BAl2N3 in P3m1 | GW (G₀W₀@PBE) | calculated smallest direct gap: 5.511 eV
hexagonal Ge2Sb2Te5 in P-3m1 | r2SCAN meta-GGA (remark: doubtful: it includes the strain energy of another functional's geometry) | energy of formation: -0.1 eV per atom [measured: formation enthalpy -96.16 kJ/mol (layered tetradymite-like, 298 K, silver-saturated, extrapolated from 455-505 K, EMF of galvanic cells)]
Co2Tc2O7 in I41/amd | r2SCAN meta-GGA | largest spin moment on one atom: 2.690 μB
cubic antiperovskite Na3OCl, -2% isotropic strain within the (111) plane | GGA-PBEsol | hole mass (harmonic mean over directions): 1.588 m_e | energy relative to the unstrained cell: 3.350 meV/atom | mean in-plane stress, positive in tension: -1.434 GPa
In2GaAlO6 in Cm, +1% isotropic strain within the (001) plane | SevenNet-l3i5+D3(BJ) (machine-learned potential) | volume: 12 Å³ per atom
MoCo in R-3m, same cell size and shape as MoRu | GGA-PBE | mean distance to the nearest neighbour: 2.758 Å | mean distance from the Co site to its 12 nearest neighbours: 2.758 Å
In2Al2P3As in Pm | GGA-PBE (remark: doubtful: it includes the strain energy of another functional's geometry) | energy of formation: -0.4 eV per atom
cubic GeTe | HSE06 hybrid DFT (remark: doubtful: the step to a band edge, which was taken from another method's bands, may not hold here) | calculated band gap: 0.3 eV [measured: GeTe (distorted rock salt, R3m): band gap 0.6 eV]
Rb2PbO3 in Cmcm | r2SCAN meta-GGA | calculated smallest direct gap: 1.846 eV
LaMnCo in Imma, +3% biaxial strain in the (001) plane, other dimensions held | GGA-PBE | net moment: 1.1 μB per atom
PbAl2ZrO6 in P4/mmm | DFT-LDA (remark: doubtful) | hole mass (harmonic mean over directions): 0.461 m_e
Sc2O3 in R-3 | rigid-ion Morse (force field) | shear modulus (Hill average): 88.84 GPa | Young's modulus (Hill average): 225.9 GPa | elastic constant C11: 343.4 GPa | elastic constant C12: 133.2 GPa | elastic constant C13: 89.98 GPa | elastic constant C33: 218.5 GPa [measured: Sc2O3 (Ia-3): shear modulus 90.52 GPa (sonic resonance), Young's modulus 225 GPa (ceramic)]
KCu4In6 in P-6m2 | r2SCAN meta-GGA | energy of formation: -0.1 eV per atom
PrNi2Cd2Al8 in Cmcm | GGA-PBE | lattice constant a: 9.171 Å | lattice constant b: 10.45 Å | lattice constant c: 9.226 Å
La2CrO6 in I-42m, -1% isotropic strain within the (001) plane | GGA-PBE | energy relative to the unstrained cell: 1.407 meV/atom | mean in-plane stress, positive in tension: -1.259 GPa
BiSbSe3, atomically thin sheet | rev-vdW-DF2 (remark: doubtful) | ionization potential: 5.9 eV